Computed values

Q: What does PET-OMat-S (machine-learned potential) give for orthorhombic LaNiO3 [Imma, #74] (biaxially strained by -4.5% in the (001) plane)?
A: The volume is 11.1 Å³ per atom.
Experiment gives unstrained LaNiO3 (R-3c) a volume of 11.25 Å³/atom (diffraction).

Q: What does r2SCAN meta-GGA give for FePt3Ni12 [P4/mmm] (at 6 GPa)?
A: The volume is 11.3 Å³ per atom.

Task: estimate the rVV10 result for monoclinic HfSSe7V3 [Cm, #8].
Answer: volume 21.8 Å³ per atom

Q: What does r2SCAN meta-GGA give for RuIn3 [P42/mnm] (+0.5% uniaxial strain along [100])?
A: The volume is 22.6 Å³ per atom.

Q: What does HSE06+D3 give for rhombohedral N9Sb [R-3, #148] (at 2 GPa)?
A: The volume is 13.5 Å³ per atom.

Q: What does DFT (PBEsol) give for Sn2Te3 [P1] (+1% biaxial strain in the (001) plane)?
A: The volume is 31.3 Å³ per atom.

Task: estimate the PET-OMat-S (machine-learned potential) result for rhombohedral Al5In2P5Sb2 [R3m, #160] (+3% axial strain in the [11-20] direction).
Answer: volume 25.3 Å³ per atom

Task: estimate the DFT (PBEsol) result for tetragonal CuPTe3 [P4_2/mnm, #136] (biaxially strained by -0.75% in the (001) plane).
Answer: volume 26.1 Å³ per atom

Q: What does rVV10 give for Hf3Mo2Se9Te [P3m1]?
A: The volume is 24.4 Å³ per atom.

Q: What does r²SCAN+D3(BJ) give for C6H10Cl4N4Sn [P-1] (at 1.5 GPa)?
A: The volume is 12.1 Å³ per atom.

Q: What does DFT (PBEsol) give for tetragonal HfO4W [P4/nmm, #129] (biaxially strained by -1% in the (001) plane)?
A: The volume is 10.0 Å³ per atom.

Task: estimate the r2SCAN meta-GGA result for Ti2FePdSb2 [I-42d] (at 2.5 GPa).
Answer: volume 17.9 Å³ per atom

Task: estimate the MACE-MPA-0 (machine-learned potential) result for hexagonal Mn2Pb [P-62m, #189].
Answer: volume 18.2 Å³ per atom

Q: What does DFT (PBEsol) give for tetragonal CuMgRhZr [P-42m, #111]?
A: The volume is 16.1 Å³ per atom.

Task: estimate the PET-OMat-S (machine-learned potential) result for tetragonal CuMoNb2 [P4/mmm, #123].
Answer: volume 16.2 Å³ per atom

Q: What does r2SCAN meta-GGA give for orthorhombic C4Si3Zr [Amm2, #38]?
A: The volume is 11.8 Å³ per atom.

Q: What does DFT (PBEsol) give for cubic MoNb2Ta [Fm-3m, #225]?
A: The volume is 16.9 Å³ per atom.

Task: estimate the MS1 result for tetragonal GaIn3Mg4 [P4/mmm, #123].
Answer: volume 21.7 Å³ per atom

Q: What does DFT (PBEsol) give for perovskite F3KNi (biaxially strained by -0.75% in the (001) plane)?
A: The volume is 12.4 Å³ per atom.

Task: estimate the MACE-MPA-0 (machine-learned potential) result for tetragonal Se4Zr5 [I4/m, #87].
Answer: volume 22.4 Å³ per atom

Task: estimate the DFT (PBEsol) result for hexagonal B2Ir3Pu [P6/mmm, #191].
Answer: volume 13.2 Å³ per atom

Q: What does r2SCAN meta-GGA give for orthorhombic AlCu2GaSe4 [Fmm2, #42]?
A: The volume is 21.7 Å³ per atom.

Q: What does r²SCAN+D3(BJ) give for HfZrSeTe5 [Pm]?
A: The volume is 28.5 Å³ per atom.

Q: What does OFR2 give for cubic Cr [Im-3m, #229] (biaxially strained by -0.5% in the (001) plane)?
A: The volume is 11.0 Å³ per atom.
Experimentally, unstrained Cr (Im-3m) has a volume of 11.99 Å³/atom (diffraction).